Computed values

Cd6S5Se in P3m1 by LAK -> hole mass (harmonic mean over directions) 0.507 m_e
Hf3SnO8 in P-43m, at 10 GPa by LDA -> hole mass (harmonic mean over directions) 1.557 m_e
ordered Zr0.5Ti0.5O2 in Cmmm, +0.5% biaxial strain in the (001) plane by LDA -> hole mass (harmonic mean over directions) 1.964 m_e
C in Fd-3m, -1.5% biaxial strain in the (001) plane by PBEsol+D3 -> hole mass (harmonic mean over directions) 0.338 m_e; vs experiment: C (diamond, Fd-3m): hole mass = 1.1 m_e (single crystal, effective mass from Hall data, natural p-type, Hall measurements)
ordered Hf0.5Zr0.5O2 in Cmmm, +0.5% biaxial strain in the (001) plane by PBE -> hole mass (harmonic mean over directions) 2.101 m_e, energy relative to the unstrained cell 0.554 meV/atom, mean in-plane stress, positive in tension 1.681 GPa
ordered Sc0.5Al0.5N in R-3m, +2% uniaxial strain along [11-20] by PBEsol -> hole mass (harmonic mean over directions) 0.478 m_e, energy relative to the unstrained cell 4.674 meV/atom, uniaxial stress, positive in tension 7.546 GPa
ordered Cd0.5Zn0.5WO4 in P2, +3% uniaxial strain along [010], other dimensions held by LDA -> hole mass (harmonic mean over directions) 1.013 m_e, energy relative to the unstrained cell 5.302 meV/atom, uniaxial stress, positive in tension 5.091 GPa
In2GaAlN4 in Cm, +2.25% uniaxial strain along [100], other dimensions held by BLYP -> hole mass (harmonic mean over directions) 0.283 m_e
tungsten disulfide in P63/mmc by GFN1-xTB (tight binding) -> hole mass (harmonic mean over directions) 0.640 m_e, shear modulus (Hill average) 36.84 GPa, Young's modulus (Hill average) 92.55 GPa, elastic constant C11 204.8 GPa, elastic constant C12 40.00 GPa; vs experiment: WS2 (P63/mmc): Young's modulus = 302.4 GPa (monolayer); WS2 (single layer, P63/mmc): hole mass = 0.4 m_e (monolayer, film, 110 K, ARPES)
GaIn2BN4 in Pm by r2SCAN -> hole mass (harmonic mean over directions) 0.343 m_e
InAlO3 in R3 by LDA (remark: doubtful) -> hole mass (harmonic mean over directions) 2.598 m_e
yttrium iodide, 2D sheet, on the lattice of SbI3 by PBE (remark: doubtful) -> hole mass (harmonic mean over directions) 0.591 m_e
ordered Mg0.5Zn0.5WO4 in P2, +3% biaxial strain in the (001) plane by PBE+U -> hole mass (harmonic mean over directions) 2.701 m_e
sulfur monochloride in Aea2 by r2SCAN+D3(BJ) (remark: doubtful) -> hole mass (harmonic mean over directions) 3.884 m_e
h-boron nitride in P63/mmc, -2.25% biaxial strain in the (0001) plane, other dimensions held by rev-vdW-DF2 (remark: doubtful) -> hole mass (harmonic mean over directions) 0.904 m_e
ordered Sc0.6Al0.4N in C2/m, -3% biaxial strain in the (100) plane by PBEsol (remark: doubtful: the gap is so narrow that the bands may be inverted) -> hole mass (harmonic mean over directions) 0.411 m_e
Bi2Sb2S3Se3 in R3m, +1.5% uniaxial strain along [1-100] by revPBE+D3 (remark: doubtful: the gap is so narrow that the bands may be inverted) -> hole mass (harmonic mean over directions) 0.235 m_e
ordered Sn0.25Si0.75O2 in Fmm2, at 2 GPa by WC (remark: doubtful) -> hole mass (harmonic mean over directions) 1.892 m_e
cesium platinum iodide in Fm-3m, +2.4% biaxial strain in the (111) plane, other dimensions held by r2SCAN (remark: doubtful) -> hole mass (harmonic mean over directions) 1.079 m_e
Al2GaBAs4 in P-42m, +1.2% biaxial strain in the (001) plane by r2SCAN+rVV10 -> hole mass (harmonic mean over directions) 0.193 m_e
ordered Sn0.5Si0.5C in P3m1, -3% uniaxial strain along [0001] by r2SCAN -> hole mass (harmonic mean over directions) 0.496 m_e
GeSi5C5Sn in R3, -2% biaxial strain in the (0001) plane by MS2 -> hole mass (harmonic mean over directions) 0.613 m_e, energy relative to the unstrained cell 16.19 meV/atom, mean in-plane stress, positive in tension -10.30 GPa
Pb2TiSnO6 in Pmm2, +1.5% biaxial strain in the (010) plane by vdW-DF-cx -> hole mass (harmonic mean over directions) 0.616 m_e
Na3WN3 in Cc, +1.5% biaxial strain in the (010) plane, other dimensions held by PBE (remark: doubtful) -> hole mass (harmonic mean over directions) 3.391 m_e